DFT results

| crystal | space group | system | functional | result | measured |
|---|---|---|---|---|---|
| MgGeO2 | Cmc21 | - | HSE06@PBE | calculated electronic band gap 2.74 eV | - |
| zinc-blende boron phosphide | F-43m | - | PBEsol0 | calculated minimum vertical band gap 5.039 eV | BP (F-43m): smallest direct gap 4.25 eV (film, photo- and electroreflectance) |
| ordered WSe0.25S1.75 | Cm | -1.6% (100) biaxial strain | PBE+D3(BJ) | unit cell dimension a 25.18 angstrom; unit cell dimension b 3.118 angstrom; lattice parameter c 5.399 angstrom; theoretical density 8.330 g/cc; mean nearest-neighbour distance 2.407 angstrom; shortest W nearest-neighbour distance 2.392 angstrom | - |
| Fe3NiB2 | Cmcm | - | GGA-PBEsol | calculated electronic band gap 0.00 eV | - |